Computed values

Formula	Space group	Case	Functional	Remark	Result	expt.
Li-Ti-Pt-Tl compound LiTiPtTl	F-43m	-	hybrid DFT (HSE06)	-	computed energy gap 1.20 eV	-
WTiC2 (tungsten titanium carbide)	P-6	-	DFT (r2SCAN)	-	ΔH_f -0.06 eV/atom	-
Hg7S4Te3	R3m	-	DFT-PBEsol	-	average volume per atom 29.0 Å3/atom	-
IrSb2	Fm-3m	-	HISS+SOC	-	computed energy gap 0.00 eV	IrSb2 (P21/c): band gap 0.98 eV (polycrystal, from high-temperature transport measurements)
AlInGa2As3Sb	Amm2	-	PET-OMat-S+D3(BJ) (machine-learned potential)	-	average volume per atom 25.7 Å3/atom	-
SnS (tin sulfide)	P63mc	keeping the SnSe lattice	hybrid DFT (HSE06)	-	computed direct gap E_g,dir 1.027 eV	unstrained SnS (orthorhombic alpha, Pnma): smallest direct gap 1.5 eV
La6Sb3Se2S	C2/m	-	CHGNet 0.3.0 (machine-learned potential)	-	average volume per atom 31.2 Å3/atom	-
HfZrGe2Sb2	Imma	-	DFT (r2SCAN)	-	ΔH_f -0.59 eV/atom	-
Pd3Si2 (palladium silicide)	R-3m	+2.4% equibiaxial strain in (0001)	DFT (LDA)	-	electronic DOS in a window of about ±0.2 eV centered on the Fermi energy 0.512 states/eV per atom	-
MgCdHg2Te4 (magnesium cadmium mercury telluride)	Pm	-	r2SCAN+D3(BJ)-ATM	doubtful	mean electronic dielectric constant ε_∞ 8.560; isotropically averaged refractive index n(λ → ∞) 2.926	-
In2Al2P3As	R3m	-	MACE-MPA-0 (machine-learned potential)	-	average volume per atom 24.1 Å3/atom	-
GeBiTe2Se	C2	-0.5% equibiaxial strain in (001)	rVV10	-	strain energy 0.334 meV atom⁻¹; average in-plane stress (tensile positive) -0.330 GPa	-